formula  space group  system  method  remark  result  lab value
YZnAlC2  P3m1, #156  -  r2SCAN  -  formation energy -0.3 eV per atom  -
AlReO4  P2/c, #13  -  r2SCAN  -  calculated least direct gap 0.34 eV  -
Ba3Pd  P-3m1, #164  -  linear response in PBEsol  -  electron-phonon coupling λ 0.19  -
Pt3Ga2Al3Si  Imm2, #44  wavelength: 532, thickness: 10  PBEsol  -  chroma C* 48; share of sunlight that a flat surface absorbs 25 %; transmittance of daylight through a film 10 nm thick 63 %; width of the hyperbolic range of photon energy 0.00 eV; contrast of the reflectance between polarisations at 532 nm 3 points  -
indium antimony telluride (In3SbTe2)  P-3m1, #164  -  r2SCAN+rVV10, from the optical spectrum  -  plasma energy of the free electrons 5.72 eV  -
Sc2Fe2Ge2C  C2/m, #12  -  r2SCAN  -  largest atomic moment 2.17 μB; magnetisation 0.00 T; size of the spin polarisation at Fermi level 0.0 %; lead of parallel spins over the best other order -109 meV per magnetic atom  -
K4AgCl5  I4, #79  -  r2SCAN+rVV10  -  density 2.61 g/cm³; cohesive energy 3.28 eV/atom  -
TaSe2Cl2  C2/m, #12  -  r2SCAN+rVV10  -  mean electron effective mass 0.55 electron masses  -
KLiO  P4/nmm, #129  -  r2SCAN  -  density 1.94 g/cm³; energy above competing phases 148 meV/atom; cohesive energy 3.18 eV/atom  -
MoBeGe  Cmcm  element: Ge  PBEsol, harmonic  -  lowest optical phonon at Γ (negative if imaginary) by PBEsol 157 cm⁻¹; highest phonon at Γ without the LO shift by PBEsol 836 cm⁻¹; lowest phonon among the waves that double the cell (negative if imaginary) by PBEsol 92 cm⁻¹; most imaginary phonon (negative, or 0 if there is none) by PBEsol 0 cm⁻¹; top of the phonon spectrum by PBEsol 838 cm⁻¹; mean phonon frequency by PBEsol 325 cm⁻¹  -
Sr2CoTaO6  Fm-3m, #225  -  r2SCAN+U  -  bulk modulus 191 GPa  -
PdV2O6  P2/m, #10  -  r2SCAN  -  density 3.64 g/cm³; energy above competing phases 52 meV/atom; cohesive energy 5.39 eV/atom  -
magnesium dihydride (MgH2)  I41/amd, #141  carriers: holes  PBEsol, with HSE06's band energies  -  hole mobility from full matrix elements, along the best axis 190 cm²/(V s); hole mobility in the basal plane, where the crystal is tetragonal, trigonal or hexagonal 190 cm²/(V s); hole mobility along c, where the crystal is tetragonal, trigonal or hexagonal 31 cm²/(V s); weighted hole mobility, the mobility times the density-of-states mass to the power 3/2 150 cm²/(V s); momentum relaxation time of holes 60 fs; size of the Seebeck coefficient with 10¹⁸ holes per cm³, by that model 450 μV/K  -
ZrCoH6  F-43m, #216  -  r2SCAN  -  highest vibration at Γ, without the longitudinal shift 1794 cm⁻¹; lowest optical vibration 210 cm⁻¹; frequency of H in step with its own copies 1197 cm⁻¹  -
PbCdF6  R-3, #148  -  r2SCAN  -  formation energy -2.2 eV per atom  -
MgGa2Ge2O8  Cmce  -  DD-r2SCANH with spin-orbit coupling  -  calculated band gap 5.6 eV  -
LuAgTe2  R-3m  -  r2SCAN+rVV10  -  formation energy -0.9 eV per atom  -
TaTe  P63/m, #176  -  optB86b-vdW  -  net magnetic moment 0.0 μB per atom  -
LaSbTe  P4/nmm  -  r2SCAN+rVV10  -  volume 31 Å³ per atom  -
NaHg2TaF8  P-31c  -  HSE06  -  calculated band gap 5.7 eV  -
tetragonal CsAuCl3 perovskite  I4/mmm  -  r2SCAN+rVV10  -  density 4.98 g/cm³; energy above competing phases -29 meV/atom; cohesive energy 3.03 eV/atom  -
WGa2Ge  P42/mnm, #136  -  PBE  -  lowest plasma frequency of any direction 2.25 eV; highest plasma frequency of any direction 2.73 eV; root-mean-square Fermi velocity 3.96 10⁵ m/s; resistivity times mean free path 31.6 10⁻¹⁶ Ω m²; resistivity times mean free path, along the best axis 30.1 10⁻¹⁶ Ω m²; resistivity times mean free path, along the worst axis 35.0 10⁻¹⁶ Ω m²  -
TbZnSbO  P4/nmm  -  r2SCAN  4f moments left out  net magnetic moment 0.0 μB per atom  -
MgZnGe2O6  R3, #146  -  a calculation of effective masses (r2SCAN on HSE06's structure, without spin-orbit coupling)  -  mean hole mass 3.20 mₑ; density-of-states mass of the electrons 0.31 mₑ; electron mass in the lightest direction 0.30 mₑ; electron mass in the heaviest direction 0.33 mₑ; electrons' distance to the next band at their edge 3.66 eV; density-of-states mass of the holes 6.92 mₑ  -
LS2 (Li2Si2O5)  Ccc2, #37  -  r2SCAN+rVV10  -  formation energy -2.9 eV per atom  formation enthalpy -2560 kJ/mol (powder, 298.15 K, hydrofluoric acid solution calorimetry)
tetraindium tritelluride (In4Te3)  Pnnm, #58  -  r2SCAN+rVV10  -  density 6.22 g/cm³; energy above competing phases -1 meV/atom; cohesive energy 2.96 eV/atom  -
SrCaNi2P2  Aea2, #41  -  r2SCAN  -  volume 20 Å³ per atom  -
Cd2OF2  I-42d  -  r2SCAN+D4  -  calculated least direct gap 1.52 eV  -
Ba3SeS2  P-3m1, #164  -  a calculation of effective masses (r2SCAN on HSE06's structure, without spin-orbit coupling)  -  distance from the holes' edge to the other spin's 0.00 eV  -
CaMg2P2  P-3m1, #164  -  r2SCAN with independent particles and HSE06's gap, where absorption reaches 1 per μm  by direct transitions alone, 1.12 eV above the indirect gap  photon energy at which absorption reaches 1 per μm 3.21 eV  -
LaAu4  I4/mmm, #139  -  r2SCAN+rVV10, harmonic  -  lowest optical phonon at Γ (negative if imaginary) by r2SCAN 21 cm⁻¹; highest phonon at Γ without the LO shift by r2SCAN 173 cm⁻¹; lowest phonon among the waves that double the cell (negative if imaginary) by r2SCAN -16 cm⁻¹; most imaginary phonon (negative, or 0 if there is none) by r2SCAN -16 cm⁻¹; top of the phonon spectrum by r2SCAN 178 cm⁻¹  -
LiAgAl2  P4/mmm, #123  -  a learned potential, which relaxed it where DFT didn't  -  volume, as a learned potential alone relaxes it 16.43 Å³ per atom; formation energy, as a learned potential alone relaxes it -0.067 eV per atom; energy above rivals, as a learned potential alone relaxes it 88 meV per atom  -